Task: estimate the PET-OMAD-S (machine-learned potential) result for zinc-blende beryllium telluride (remark: without LO-TO splitting).
Answer: maximum zone-center phonon frequency (no LO-TO splitting) 468 cm-1
Measurements on BeTe (F-43m) find a highest zone-centre phonon of 461 cm⁻¹ (film, Raman scattering).

Task: estimate the PBEsol result for AlB2-type titanium diboride (at p = 2.5 GPa) (remark: without LO-TO splitting).
Answer: maximum zone-center phonon frequency (no LO-TO splitting) 914 cm-1

Q: What does PBEsol give for RbO3Cl (R3m, rhombohedral) (remark: without LO-TO splitting)?
A: The maximum zone-center phonon frequency (no LO-TO splitting) is 898 cm-1.

Task: estimate the PBEsol result for NbTaMo2 (Cmmm, orthorhombic) (remark: without LO-TO splitting).
Answer: maximum zone-center phonon frequency (no LO-TO splitting) 241 cm-1

Q: What does PBEsol give for CuAl3 (I4/mmm, tetragonal) (remark: without LO-TO splitting)?
A: The maximum zone-center phonon frequency (no LO-TO splitting) is 343 cm-1.

Q: What does MACE-MPA-0 (machine-learned potential) give for B2 PdCu (Pm-3m) (-2% uniaxial strain along [110]) (remark: without LO-TO splitting)?
A: The maximum zone-center phonon frequency (no LO-TO splitting) is 204 cm-1.

Q: What does PBEsol give for TlGaPAs (R3m) (remark: without LO-TO splitting)?
A: The maximum zone-center phonon frequency (no LO-TO splitting) is 331 cm-1.

Task: estimate the PBEsol result for Ti2RuAl (P4/mmm, tetragonal) (remark: without LO-TO splitting).
Answer: maximum zone-center phonon frequency (no LO-TO splitting) 320 cm-1

Q: What does PET-OMAD-S (machine-learned potential) give for FeSi-type ruthenium monosilicide (remark: without LO-TO splitting)?
A: The maximum zone-center phonon frequency (no LO-TO splitting) is 434 cm-1.

Q: What does PBEsol give for chalcopyrite CuTlSe2 (remark: without LO-TO splitting)?
A: The maximum zone-center phonon frequency (no LO-TO splitting) is 203 cm-1.

Q: What does PBEsol give for TaP (P-6m2) (remark: without LO-TO splitting)?
A: The maximum zone-center phonon frequency (no LO-TO splitting) is 367 cm-1.
Experiment gives TaP (I41md) a highest zone-centre phonon of 411 cm⁻¹ (single crystal, Raman at room temperature).

Task: estimate the PET-OMAD-S (machine-learned potential) result for L12 Pd3Sn (remark: without LO-TO splitting).
Answer: maximum zone-center phonon frequency (no LO-TO splitting) 203 cm-1

Task: estimate the PET-OMAD-S (machine-learned potential) result for InGaN2 (R3m, rhombohedral) (remark: without LO-TO splitting).
Answer: maximum zone-center phonon frequency (no LO-TO splitting) 642 cm-1

Q: What does PBEsol give for rock-salt sodium bromide (uniaxially strained by -2% along [001]) (remark: without LO-TO splitting)?
A: The maximum zone-center phonon frequency (no LO-TO splitting) is 162 cm-1.
As measured, NaBr (Fm-3m) has a highest zone-centre phonon of 135 cm⁻¹ (film, far-infrared transmission).

Q: What does r2SCAN give for rock-salt TiC (Fm-3m) (-0.8% biaxial strain in the (110) plane) (remark: without LO-TO splitting)?
A: The maximum zone-center phonon frequency (no LO-TO splitting) is 531 cm-1.

Q: What does r2SCAN give for La3ScN (Pm-3m, cubic) (remark: without LO-TO splitting)?
A: The maximum zone-center phonon frequency (no LO-TO splitting) is 226 cm-1.

Q: What does optB86b-vdW give for L12 LuPt3 (remark: without LO-TO splitting)?
A: The maximum zone-center phonon frequency (no LO-TO splitting) is 168 cm-1.

Q: What does PBEsol give for rock-salt scandium monosulfide (at p = 2.5 GPa) (remark: without LO-TO splitting)?
A: The maximum zone-center phonon frequency (no LO-TO splitting) is 340 cm-1.

Task: estimate the PBEsol result for CsCl-type TiRu (-0.5% equibiaxial strain in (001)) (remark: without LO-TO splitting).
Answer: maximum zone-center phonon frequency (no LO-TO splitting) 233 cm-1

Task: estimate the PBEsol result for Ge2Sn (I4_1/amd, tetragonal) (remark: without LO-TO splitting).
Answer: maximum zone-center phonon frequency (no LO-TO splitting) 242 cm-1

Q: What does PBEsol give for rock-salt SrS (Fm-3m) (remark: without LO-TO splitting)?
A: The maximum zone-center phonon frequency (no LO-TO splitting) is 185 cm-1.
Measurements on it find a zone-centre TO phonon of 185 cm⁻¹.

Task: estimate the PBE result for YGaN2 (P-4m2, tetragonal) (remark: without LO-TO splitting).
Answer: maximum zone-center phonon frequency (no LO-TO splitting) 583 cm-1

Q: What does PBEsol give for TaHfWC3 (I4mm) (remark: without LO-TO splitting)?
A: The maximum zone-center phonon frequency (no LO-TO splitting) is 678 cm-1.

Task: estimate the PBE result for B2 cobalt aluminide (remark: without LO-TO splitting).
Answer: maximum zone-center phonon frequency (no LO-TO splitting) 328 cm-1